First-principles data

## Y2BeSi3 (P6/mmm)
r2SCAN results
shear modulus of elasticity: 78 GPa
Young's modulus (Y): 185 GPa

## LaRuRhB2 (F222)
r2SCAN results
mean atomic volume: 15 A^3/atom

## Mg2Cu3Al (R-3m)
r2SCAN results
theoretical energy band gap: 0.0 eV

## FrPaO3 (Pm-3m)
r2SCAN results
ρ: 9.41 g/cm3
E_compound − E_competing phases: -122 meV atom⁻¹

## tetragonal YOF (P4/nmm)
HSE06 results
theoretical energy band gap: 6.6 eV
experimental value: YOF (R-3m): band gap = 7.2 eV (powder)

## LiMnAu6 (Fm-3m)
r2SCAN results
mean atomic volume: 17 A^3/atom

## La3Au3Bi3As (R3c), temperature: 900, bands: hse06, carriers: holes, doping: 19
AMSET without the carriers' screening of phonons (r²SCAN's bands fitted to HSE06's, with spin-orbit coupling) results
hole mobility at 900 K (AMSET): 20 cm² V⁻¹ s⁻¹
second-best-axis μp at 900 K computed with AMSET: 20 cm² V⁻¹ s⁻¹
relative contribution of polar optical phonons to hole scattering in the pure crystal at 900 K: 95 %
inverse hole lifetime due to polar phonons in the impurity-free crystal at 900 K: 60.7 per ps
AMSET carrier mobility at a p-type doping level of 10¹⁹ cm⁻³ and T = 900 K: 18 cm² V⁻¹ s⁻¹
hole conductivity σp from AMSET (10¹⁹ holes/cm³, 900 K): 86 S/cm

## BaWSiN4 (P63)
r2SCAN results
net spin moment: 0.0 μB per atom

## Ca8Pd (Fm-3m)
r2SCAN results
ρ: 1.99 g/cm3
E_compound − E_competing phases: 15 meV atom⁻¹
cohesive energy Ec: 2.48 eV per atom
electronic density of states at the Fermi level N(EF): 1.01 per eV per atom

## ZnInPS (R3m), temperature: 300, grain: 20, mass of: Zn, mass: 112.4
Boltzmann equation in r²SCAN+rVV10, with Zn's mass set to 112.4 results
average lattice thermal conductivity at 300 K for a grain size of 20 nm (BTE, r2SCAN, atomic mass of one element modified): 2.66 W/m-K

## CsRbTlAsTe3 (P213), (321) surface
r²SCAN+rVV10 results
E_surf: 0.3 J m⁻²

## MgPdO3 (R-3)
G0W0 from r²SCAN, with spin-orbit coupling where it matters, at 300 K results
electron DOS effective mass (G0W0): 6.85 m0

## CaZr4P5 (R-3m)
r2SCAN results
median-to-maximum ratio of the plasma frequencies along the three principal axes: 1
flat-surface solar absorptance: 49 %
visible light transmission (VLT) at 200 nm film thickness: 0.00 %
plasmonic quality factor −ε1/ε2 at 555 nm: 0.00
R at 555 nm: 34 %
reflectance difference between polarizations at 555 nm: 2 points

## Zr2NbCdB4 (P-6m2)
r2SCAN results
formation energy per atom: -0.7 eV per atom

## RuSe2 (Pa-3), temperature: 300, mass of: Se, mass: 32.1
Boltzmann equation in r²SCAN, with Se's mass set to 32.1 results
average lattice thermal conductivity at 300 K (BTE, r2SCAN) with the atomic mass of one element changed: 25.67 W/m-K
largest principal value of the r2SCAN BTE lattice thermal conductivity tensor at 300 K with the mass of one element artificially altered: 25.67 W/m-K
r2SCAN BTE phonon thermal conductivity κph in the direction of poorest heat conduction at 300 K, with one element assigned a different mass: 25.67 W/m-K
ratio of κph along the most conductive direction to that along the least conductive at 300 K with one element assigned a different mass (Boltzmann transport, r²SCAN meta-GGA): 1.00
orientationally averaged lattice thermal conductivity κl at 300 K with monoisotopic elements and mass substitution on one species (Peierls–Boltzmann equation, r2SCAN): 28.53 W/m-K
mean fractional linewidth ⟨Γ/ω⟩ at T = 300 K from the phonon BTE (r2SCAN, one element assigned a different mass): 0.30 %

## stannite-type Ag2ZnSnS4
HSE06 results
mean atomic volume: 23 A^3/atom

## BiSc7Se12 (C2/m)
r2SCAN results
mean atomic volume: 25 A^3/atom

## ZnInON (Pca21)
HSE06 results
electron density-of-states effective mass (HSE06): 0.15 m0
electron complexity factor (HSE06): 0.9
smallest principal electron effective mass (HSE06): 0.14 m0
me* (HSE06, heaviest direction): 0.16 m0
assured electron complexity factor (HSE06): 0.9
assured m*_DOS,e (HSE06): 0.15 m0

## Pd2MoO4 (C2/c)
r2SCAN results
net spin moment: 0.0 μB per atom

## KAgZn2As2Se6 (I222)
r2SCAN results
shear modulus of elasticity: 14 GPa
Young's modulus (Y): 36 GPa

## HgVO3 (P-1)
HSEsol results
formation energy per atom: -1.8 eV per atom

## LuYSbS (R3m)
rev-vdW-DF2 results
formation energy per atom: -1.5 eV per atom

## Fe5O8 (F-43m), double counting: following, bands: pbesol, kelvin: 600
PBEsol+DMFT at 600 K, paramagnetic, with an assumed rate for phonons results
DMFT resistivity at 600 K: 579 μΩ cm
S (DMFT, 600 K): 96 μV/K

## BaBe11As2P6 (I-4m2)
r²SCAN+rVV10 results
net spin moment: 0.0 μB per atom

## chalcopyrite BeSiN2, temperature: 300, bands: hse06, carriers: holes, doping: 19
AMSET (r²SCAN's bands fitted to HSE06's, with spin-orbit coupling) results
inverse hole lifetime due to polar phonons in the impurity-free crystal at 300 K: 4.2 per ps
AMSET thermopower at 300 K for 10¹⁹ cm⁻³ hole doping: 498 μV/K
ratio of the maximum p-type power factor along the best axis to the worst-axis power factor at the same carrier concentration (AMSET, 300 K): 1.1

## ScSiSe3(0001) slab (P-31m)
r²SCAN+rVV10 results
E_surf: 0.1 J m⁻²

## TiRuO4 (Cmmm)
r²SCAN+DMFT at 600 K with no U on the anions, paramagnetic, from the conductivity under 0.5 eV results
DMFT plasma frequency from the optical conductivity below 0.5 eV: 2.75 eV

## ordered FeSe1.5S0.5 (Pmn21)
r²SCAN+rVV10 results
mean atomic volume: 16 A^3/atom

## RbNiGa4As2 (R-3m)
r2SCAN results
formation energy per atom: -0.4 eV per atom

## Na2CdBr4 (Pbam)
r²SCAN+rVV10 results
theoretical energy band gap: 3.5 eV

## Zr2CoCuSn2 (P-4m2)
r2SCAN results
incompressibility: 125 GPa

## Zn5Ni2O9 (I41/acd)
r²SCAN+U results
mean atomic volume: 10 A^3/atom